First-principles data

- Al3 B1 P4 [P-43m, no. 215]: DFT-PBEsol B0 100 GPa
- monoclinic HfO2 [P21/c], (001) surface, 7.8 Å film: DFT-PBEsol (remark: doubtful: the cells may differ in a second way, such as a distortion that only some of them made, so their differences needn't come from the stated change) electron affinity 3.0 eV [measured: HfO2 (phase not stated): electron affinity 2.5 eV]
- monoclinic zirconium dioxide, (001) slab, 5.3 Å thick: HSE06@PBE theoretical electronic band gap 5.8 eV [measured: bulk ZrO2 (P21/c): band gap 5.5 eV]
- Ag2 Sc1, (001) film, t ≈ 14 Å, outermost Ag atoms replaced with Zn: DFT-PBE D(E) averaged from about 0.2 eV below to about 0.2 eV above EF 0.753 states/eV per atom
- Al2 As3 Ga2 P1 [P3m1, no. 156]: HSE06@PBE theoretical largest Eg near the Fermi energy 1.698 eV, theoretical electronic gap between occupied and empty levels 1.698 eV
- Mo1 S2 Se2 W1 [Pm, no. 6]: rev-vdW-DF2 atomic volume 20 A^3/atom
- zinc telluride, (10-10) film, ≈11-Å-thick layer: WC theoretical direct band gap 1.673 eV
- příbramite (copper antimony diselenide), (010) slab, 4.0 Å thick: DFT-PBE surface energy 0.1 J m⁻²
- Al3 Ru2 [I4/mmm, no. 139]: RPBE D(E) averaged from about 0.4 eV below to about 0.4 eV above EF 0.312 states/eV per atom
- litharge (lead(II) oxide), sheet, 4 ML: LAK theoretical direct band gap 2.369 eV [measured: bulk PbO (P4/nmm): smallest direct gap 2.84 eV (300 K, optical absorption)]
- Ga2 Se1 Te1 [P-3m1, no. 164], sheet, 3 ML: MS2 (remark: doubtful) electron affinity 4.2 eV
- MgZnSe2, (11-20) film, about 8 Å thick: PBE+U electron affinity 3.6 eV